First-principles data

Crystal	Space group	System	Functional	Remark	Result	experimental value
1T-VSe2	-	-	revTPSS	-	average volume per atom 20.1 A^3/atom	-
zincblende AlAs	F-43m	-	PBE	without LO-TO splitting	highest optical phonon frequency at Γ 346 cm^-1	highest zone-centre phonon 363 cm⁻¹ (zinc blende, Raman)
Ba6Al4(B6O13)(B6O14)(BO3)2	P-1	-	HSEsol	-	length of lattice vector a 6.982 Å; length of lattice vector b 13.819 Å; unit-cell parameter c 14.614 Å; lattice angle α 86.60 °; β 89.13 °; γ 83.62 °	-
1T-ZrSe2	P-3m1	-	r2SCAN	the highest polar mode's	zone-centre transverse optical phonon frequency 249 cm^-1	-
bcc K	-	-	vdW-DF-cx	-	bulk modulus K 3 GPa	bulk modulus 3.18 GPa (bcc)
β-Ba2TiO4	-	-	BLYP	-	average volume per atom 19.0 A^3/atom	volume 17.65 Å³/atom (diffraction)
scheelite-type BaMoO4	-	structure from r2SCAN relaxation	G0W0 from HSE06	-	calculated min. direct gap 6.96 eV	optical gap 4.47 eV (scheelite, powder, ball-milled 30 min at 850 rpm, crystallite size 27 nm, UV-Vis absorption)
zincblende SiC	-	-	BEEF-vdW	-	elastic tensor component C33 388 GPa; elastic tensor component C44 245 GPa; elastic tensor component C66 245 GPa	C44 256 GPa (zinc blende (3C, beta), quoted earlier experiment)